{"compound": "NiRhP", "space_group": "P4/nmm", "method": "r2SCAN", "volume [Å³ per atom]": 12}
{"compound": "(211)-oriented tetragonal CaTiO3 surface", "method": "r2SCAN", "surface energy [J/m²]": 1.2}
{"compound": "chalcopyrite MgSnAs2", "method": "r2SCAN+rVV10", "bulk modulus [GPa]": 55}
{"compound": "Cd6MnO8", "space_group": "Fm-3m", "system": "(311) surface", "method": "r2SCAN", "remark": "may be polar", "surface energy [J/m²]": 1.2}
{"compound": "NaGeBO4", "space_group": "I-4", "method": "HSE06", "calculated band gap [eV]": 6.5}
{"compound": "Rb4HgS3", "space_group": "Cc", "method": "HSE06", "calculated least direct gap [eV]": 2.73, "calculated band gap with spin-orbit coupling [eV]": 2.73}
{"compound": "Sc4Fe3Ga16", "space_group": "P4/mmm", "method": "r2SCAN", "remark": "not an altermagnet", "spin polarisation of a current along its best direction [%]": 0.00, "largest altermagnetic splitting [eV]": 0.00, "mean altermagnetic splitting [eV]": 0.000}
{"compound": "KZrS2F", "space_group": "P21/m", "method": "r2SCAN+rVV10", "calculated band gap [eV]": 2.0}
{"compound": "olivine-type Mn2SiS4", "space_group": "Pnma", "system": "transition: Néel", "method": "HSE06 fit to orders, Monte Carlo", "Néel temperature by the fit to orders in HSE06 [K]": 92}
{"compound": "GdNi2B2", "space_group": "C2/c", "method": "r2SCAN", "calculated band gap [eV]": 0.0}
{"compound": "V2GeN", "space_group": "P63/mmc", "system": "double counting: fixed, bands: r2scan, kelvin: 600", "method": "r2SCAN+DMFT at 600 K with no U on the anions and a fixed double counting, paramagnetic", "paramagnet's gap by DMFT [eV]": 0.0, "mass enhancement by DMFT": 1.28, "electronic heat capacity coefficient γ by DMFT, per formula unit [mJ/(mol K²)]": 12.0, "paramagnet's largest lasting local moment along one axis by DMFT [μB]": 0.25, "largest instantaneous local moment along one axis by DMFT [μB]": 1.82, "measured": "V2GeN (P63/mmc): band gap 0 eV (metallic, no gap)"}
{"compound": "(101)-oriented La3Ge surface", "space_group": "P42/n", "method": "PBEsol", "work function [eV]": 2.9}
{"compound": "Sr2ZnTeO6", "space_group": "C2/m", "system": "(110) surface", "method": "r2SCAN", "surface energy [J/m²]": 1.0}
{"compound": "Sr2Zn3Sn6", "space_group": "Cmcm", "method": "HSEsol", "energy of formation [eV per atom]": -0.4}
{"compound": "(101)-oriented Cr2Th3N6 surface", "space_group": "I4/mmm", "method": "r2SCAN", "work function [eV]": 3.4}
{"compound": "HfTi3C4", "space_group": "Pm-3m", "system": "(100) surface", "method": "r2SCAN", "surface energy [J/m²]": 1.8}
{"compound": "K3HP2O6F2", "space_group": "Cc", "system": "(010) surface", "method": "r2SCAN", "surface energy [J/m²]": 0.4}
{"compound": "LiScSn2", "space_group": "Cmcm", "method": "r2SCAN", "volume [Å³ per atom]": 22}
{"compound": "Ba2IrN2", "space_group": "I4/mmm", "method": "r2SCAN", "bulk modulus [GPa]": 63}
{"compound": "SbSOF9", "space_group": "Pnma", "method": "r2SCAN+rVV10", "density [g/cm³]": 3.24, "energy above competing phases [meV/atom]": 36, "cohesive energy [eV/atom]": 3.49}
{"compound": "Cu2OF2", "space_group": "Fddd", "method": "r2SCAN+U", "largest atomic moment [μB]": 0.72, "magnetisation [T]": 0.00, "lead of parallel spins over the best other order [meV per magnetic atom]": -13}
{"compound": "Ca5Ir3O12", "space_group": "P-62m", "method": "r2SCAN", "gain of a non-collinear order over the lowest collinear one [meV per magnetic atom]": 0.0, "gain of a non-collinear order with the crystal held [meV per magnetic atom]": 0.0, "gain of a non-coplanar order over the lowest flat or collinear one [meV per magnetic atom]": 0.0, "gain of the lowest order found, collinear or not, over the try's own [meV per magnetic atom]": 0.0, "net moment per magnetic atom with spins free to turn [μB]": 0.56, "magnetisation with spins free to turn [T]": 0.08}
{"compound": "CaNd2Ta2N6", "space_group": "I4/mmm", "method": "r2SCAN", "volume [Å³ per atom]": 14}
{"compound": "Hf5MnRu4", "space_group": "P4/mmm", "method": "r2SCAN", "density [g/cm³]": 13.58, "energy above competing phases [meV/atom]": 26, "cohesive energy [eV/atom]": 6.76, "states at Fermi level [per eV per atom]": 0.31}